tetragonal Ti2Pd (P4/nmm) | DFT-HSE06 | volume: 16.3 Å³/atom; vs experiment: Ti2Pd (I4/mmm): volume = 16.00 Å³/atom (diffraction)
triclinic In2AlGaSe6 (P1) | DFT-PBEsol | volume: 26.6 Å³/atom
orthorhombic Ge3Si (Pmma) | SevenNet-l3i5 (machine-learned potential) | volume: 22.8 Å³/atom
zinc-blende MgSe (F-43m) | DFT (LDA) | volume: 25.3 Å³/atom
CaRhSn (P4/nmm) | DFT-HSE06 | volume: 23.2 Å³/atom
monoclinic Cd2Mg4S5O (Cm) | MACE-MPA-0 (machine-learned potential) | volume: 22.1 Å³/atom
tetragonal Zn2SSe (I-42d), -0.5% (110) biaxial strain | Stillinger-Weber (force field) | volume: 21.4 Å³/atom
orthorhombic MgHgTe2 (Amm2) | r2SCAN0 | volume: 33.9 Å³/atom
LiKSTe4 (I-4) | DFT-r2SCAN | volume: 36.7 Å³/atom
monoclinic Cd3PBrI2 (Pm), +0.75% strain applied along the [010] axis | DFT-PBEsol | volume: 34.3 Å³/atom
monoclinic La3PSeS (C2) | PET-OMAD-S (machine-learned potential) | volume: 26.3 Å³/atom
trigonal NiAuIn2 (P-3m1) | OFR2 | volume: 19.3 Å³/atom
rhombohedral Ga2PSb (R3m), +1.2% (0001) biaxial strain | DFT-HSE06 | volume: 25.0 Å³/atom
β-elemental tin, +1% strain applied along the [100] axis | GFN1-xTB (tight binding) (remark: doubtful) | volume: 21.7 Å³/atom; vs experiment: unstrained Sn (I41/amd): volume = 27.05 Å³/atom (diffraction)
tetragonal Cu2MgGeSe4 (I-4) | DFT-r2SCAN | volume: 22.6 Å³/atom
rhombohedral PdNiF6 (R-3) | DFT-HSE06 | volume: 12.3 Å³/atom